Calculated properties

Formula, Symmetry, System, Theory, Remark, Result, lab value
W2VSi6, "C2/m, #12", -, PET-OMat-S (machine-learned potential), -, bulk modulus 198 GPa, -
Mn5NiO8, R-3m, -, PBE, not the ground state, density 4.950 g/cm³; mean distance to the nearest neighbour 1.991 Å; lattice constant a 6.055 Å; lattice constant c 14.62 Å; mean distance from the Mn site to its first shell of neighbours 2.018 Å, -
BiMnO3, R3c, -, LDA, -, spin polarisation near the Fermi level 100 %; largest spin moment on one atom 3.875 μB, "BiMnO3 (monoclinic perovskite, C2): ordered moment 3.2 μB (for Mn, 20 K, neutron powder diffraction)"
Bi2O2Se, I4/mmm, -, AM05, -, volume 18.3 Å³ per atom, volume 18.49 Å³/atom (diffraction)
LiCoF4, P21/c, spins ferromagnetic, r²SCAN, -, calculated band gap 1.07 eV, -
ZrV3Si8, "C222, #21", -, PBE, -, calculated band gap 0.00 eV, -
BaTaS3, "P6_3/mmc, #194", -, revPBE, -, volume 24.6 Å³ per atom, volume 23.31 Å³/atom (diffraction)
Sr2NiWO6, I4/m, at 10 GPa, PET-OMat-S (machine-learned potential), -, volume 12.0 Å³ per atom, Sr2NiWO6 (I4/m) at ambient pressure: volume 12.22 Å³/atom (diffraction)
NbReS3Se, -, freestanding sheet, r²SCAN, -, calculated smallest direct gap 1.471 eV, -
IrCuAl4, P4/mmm, -, MACE-MPA-0 (machine-learned potential), without LO-TO splitting, highest zone-center phonon frequency 350 cm⁻¹, -
PtPdSi2, P21/m, -, WC, -, density of states within about 0.2 eV of the Fermi level 0.237 states/eV per atom, -
ScAlO3, C2/m, -, PET-OMat-S+D3(BJ) (machine-learned potential), -, volume 11.3 Å³ per atom, ScAlO3 (Pnma): volume 9.30 Å³/atom (diffraction)
InAgZr2O6, "I-42m, #121", on the lattice of InAgTi2O6, r²SCAN, -, mean electron effective mass 0.36 electron masses, -
WCoCuAl, "Pmm2, #25", -, EAM (force field), doubtful: it relaxed to a cell whose proportions differ from the given one's by over 8%, lowest optical phonon at the zone centre (negative if imaginary) 131.9 cm⁻¹, -
SnTe2, "Pa-3, #205", -, PBEsol, -, volume 34.7 Å³ per atom, -
Ta2NbCN2, Cm, Cm order with 44% unlike pairs, PBE, -, density of states within about 0.4 eV of the Fermi level 0.226 states/eV per atom; energy relative to the Pm order -5.709 meV/atom, -
ZrV2N3, I4/mmm, -, PBEsol, -, density 6.614 g/cm³; mean distance to the nearest neighbour 2.008 Å; lattice constant a 3.030 Å; lattice constant c 12.86 Å; mean distance from the V site to its 6 nearest neighbours 2.138 Å, -
MnFe2CoPt8, "Pmm2, #25", -, PBE, -, density of states within about 0.4 eV of the Fermi level 0.842 states/eV per atom; spin polarisation near the Fermi level -19.72 %; largest spin moment on one atom 3.701 μB, -
wurtzite CuCl, -, +0.8% uniaxial strain along [1-100], PET-OMAD-S+D3(BJ) (machine-learned potential), -, lowest optical phonon at the zone centre (negative if imaginary) 18.66 cm⁻¹, -
Ti2SiGe3, "C222_1, #20", -, PBE, -, formation energy -0.42 eV per atom, -
Zr2Mo2InTe8, "Imm2, #44", +1% biaxial strain in the (001) plane, PBE, -, lattice constant a 7.893 Å; lattice constant b 8.433 Å; lattice constant c 11.47 Å; density 6.570 g/cm³; mean distance to the nearest neighbour 2.768 Å; shortest distance from Mo to its first shell of neighbours 2.699 Å, -
Mn3Co2Ni, P-3m1, -, vdW-DF-cx, -, density of states within about 0.2 eV of the Fermi level 0.755 states/eV per atom; spin polarisation near the Fermi level 78.09 %; largest spin moment on one atom 3.206 μB, -
Ga5Al2P2As5, "R3m, #160", "+3% uniaxial strain along [1-100], other dimensions held", PBE, -, mean distance to the nearest neighbour 2.458 Å; shortest distance from Al to its first shell of neighbours 2.449 Å; longest distance from Al to its first shell of neighbours 2.505 Å, -
RhGe, Pnma, +0.8% uniaxial strain along [100], r²SCAN, -, volume 15.1 Å³ per atom, unstrained RhGe (Pnma): volume 15.01 Å³/atom (diffraction)
MgSnO3, "R3c, #161", -1% uniaxial strain along [0001], rigid-ion Morse (force field), without LO-TO splitting, highest zone-center phonon frequency 802 cm⁻¹, -
Ca2ZnF6, "Immm, #71", -, PBE+D3(BJ), -, hole mass (harmonic mean over directions) 3.266 m_e, -
ThCr2Si2-type BaRh2As2, "I4/mmm, #139", -, r²SCAN, -, volume 21.4 Å³ per atom, -
marshite (CuI), -, "-2.25% biaxial strain in the (111) plane, other dimensions held", PBEsol, -, "hole mass (harmonic mean over directions) 0.381 m_e; energy relative to the unstrained cell 10.50 meV/atom; mean in-plane stress, positive in tension -2.868 GPa", "unstrained CuI (γ, F-43m): hole mass 1.4 m_e"
In3P2Sb, "I-4m2, #119", -, MACE-MPA-0 (machine-learned potential), without LO-TO splitting, highest zone-center phonon frequency 298 cm⁻¹, "In3P2Sb (alloy, F-43m): highest zone-centre phonon 295 cm⁻¹ (film, room-temperature Raman scattering)"
Mg3Zn2O5, "R-3m, #166", at 8 GPa, r²SCAN+rVV10, -, volume 9.0 Å³ per atom, -
KTi2CP, "P4mm, #99", -2.25% biaxial strain in the (110) plane, PBEsol, -, strain normal to the (110) plane 0.847 %, -
WCrO6, "P4/mmm, #123", at 6 GPa, PET-OMat-S (machine-learned potential), -, volume 13.3 Å³ per atom, -